DFT results

HSE06 gives PdAl2 [P-62m] a volume of 15.1 Å³/atom. BEEF-vdW predicts that Y3IrAg2 [P-3m1, no. 164] has a volume of 22.8 Å³/atom. MACE-MPA-0 (machine-learned potential) predicts that SbAlO2S [P4mm, no. 99] has a volume of 14.8 Å³/atom. HSE06 predicts that W2RuNi [Pmm2, no. 25] (uniaxially strained by +1% along [001]) has a volume of 13.9 Å³/atom. PBEsol predicts that AuZn5 [P-62m, no. 189] (ε_biax = -1.5% in the (0001) plane) has a volume of 14.2 Å³/atom. r²SCAN predicts that ZrPd2Mg [P6_3/mmc, no. 194] has a volume of 17.9 Å³/atom. LDA predicts that RhPd [P3m1, no. 156] has a volume of 13.7 Å³/atom. r²SCAN gives Ba2TeO [P4/mmm] a volume of 34.9 Å³/atom. Measurements on Ba2TeO (P4/nmm) find a volume of 31.49 Å³/atom (200 K, diffraction).